Calculated properties

Ta₂NbW₃C₅ in No. 1 | vdW-DF-cx (remark: doubtful: it includes the strain energy of another functional's geometry) | ΔH_mix relative to Nb₃W₃C₅ (Cm) and Ta₃W₃C₅ (Cm): -1.320 meV atom⁻¹
HfZrSi₂(100) slab in No. 31, 3.8 Å thick | r2SCAN (remark: doubtful: it includes the strain energy of another functional's geometry) | surface energy per unit area: 1.99 J m-2
beta-PbO, nanosheet, 1-layer slab | PBE+D3 | conduction band minimum below the vacuum level: 2.10 eV
portlandite (CaH₂O₂), nanosheet, 2 ML | r²SCAN+D3(BJ) | conduction band minimum below the vacuum level: 0.69 eV
ZrSnS₄ in No. 74 | PBE0@PBE | calculated widest DOS gap near the Fermi level EF: 1.844 eV | calculated energy separation between the highest filled and lowest empty states: 1.844 eV
Cu₂Al₃ in No. 164, Sn_Al center (11-fold site), x_Sn = 5.56% | PBE | electronic DOS in a window of about ±0.4 eV centered on the Fermi energy: 0.310 states/eV per atom
BiSb₃Te₆, As_Te center (site 3 of 6) in a sheet, substituted fraction x = 1/18 | PBEsol | calculated widest DOS gap near the Fermi level EF: 0.297 eV | calculated energy separation between the highest filled and lowest empty states: 0.000 eV
L12-ordered PtFe₃(111) slab, 8.6 Å thick | PBE | degree of spin polarisation around EF: -76.83 % | largest local spin magnetic moment μ_spin: 2.853 μB
AgInTe2 in R3m, (11-20) surface, 8.8 Å film | revPBE | calculated minimum direct energy gap: 0.495 eV [measured: bulk AgInTe2 (I-42d): smallest direct gap = 1.12 eV (300 K, absorption)]
HfZrSeSTe₂, nanosheet | PBEsol | enthalpy of mixing from the two-dimensional end members HfZrSe₂Te₂ and HfZrS₂Te₂ of the same structure type: 2.205 meV atom⁻¹
SbSeI in No. 62, Te_I center, substituted fraction x = 1/8 | LDA (remark: doubtful) | net μ_spin per cell: 0.422 μB | largest local spin magnetic moment μ_spin: 0.110 μB
Ti₃MoRuCo in No. 99, +0.5% biaxial strain in the (001) plane | WC | electronic DOS in a window of about ±0.4 eV centered on the Fermi energy: 0.804 states/eV per atom | degree of spin polarisation around EF: -0.12 % | largest local spin magnetic moment μ_spin: 0.443 μB
SnSi₃O₈ in No. 5, Ge_Si center (site 2 of 2), substituted fraction x = 1/6 | PBE0@PBE | calculated widest DOS gap near the Fermi level EF: 6.132 eV | calculated energy separation between the highest filled and lowest empty states: 6.132 eV
CuO, nanosheet | PBEsol | lattice parameter along the a axis: 3.813 Å | vertical distance between the top and bottom atoms: 0.514 Å
MnCu(112̄0) slab in No. 166, 9.0 Å thick | PBEsol (remark: not the ground state) | magnetization M: 1.81 μB/atom
Ta2NbVO10 in Pm | r2SCAN (remark: doubtful: it includes the strain energy of another functional's geometry) | formation enthalpy: -2.74 eV per atom
CdHgTe2 in P3m1 | PET-MAD-S 1.6 (machine-learned potential) | volume per atom: 35.4 Å3/atom
Ge5C in P3m1, (11-20) surface, 3.8 Å film | r2SCAN | ionization potential (IP): 4.85 eV
AlGaAs2 in Cm, (010) surface, 4.0 Å film | HSE06@PBE | ionization potential (IP): 6.06 eV
LaFe₄P₁₂ in No. 204, neutral Va_P center, relative to the pure elements, supercell of 34 atoms | r2SCAN (remark: doubtful: it includes the strain energy of another functional's geometry) | formation energy E_f: 2.96 eV
Cu₂ZnSnSe₄ in No. 121, Ge_Sn center, substituted fraction x = 1/4 | PBE | ΔE_sub: 0.30 eV
Mo(110) slab, 11.1 Å thick | PBE | electronic DOS in a window of about ±0.2 eV centered on the Fermi energy: 0.817 states/eV per atom
IrCoSi₄(112̄0) slab in No. 166, 7.8 Å thick | PBE | surface energy per unit area: 1.45 J m-2
InAlPSb in No. 160, neutral Va_In center, 28-atom supercell | PBEsol | largest local spin magnetic moment μ_spin: 0.101 μB
HfN in P63/mmc | r2SCAN (remark: doubtful) | Fermi velocity averaged over the Fermi surface: 5.078 10⁵ m/s
VGe2 in P6222, (0001) surface, 8.8 Å film | PBEsol | ⟨dNN⟩: 2.526 Å | slab thickness between the outermost nuclei: 6.806 Å | shortest interatomic distance: 2.475 Å
epsilon-Ag₃Sn | PET-OMAD-S (machine-learned potential) | volume per atom: 18.1 Å3/atom [measured: volume = 18.49 Å³/atom (diffraction)]
ScInAl₂N₄ in No. 82, Pb_In center, -1% (001) epitaxial strain, dopant fraction 1/4 | PBEsol | ΔE_sub: 2.31 eV
CoPtCu in P3m1, (11-20) surface, 4.0 Å film | PBEsol | magnetization M: 0.76 μB/atom
InGaSeTe in No. 156, nanosheet, 2 ML | PBE+D3(BJ) | effective mass of electrons: 0.12 m₀
CdSb in No. 61 | r2SCAN | calculated minimum direct energy gap: 0.570 eV
Zr₂N₂ClBr in No. 160, nanosheet, 2 ML | HSE06 (remark: doubtful) | conduction band minimum below the vacuum level: 4.75 eV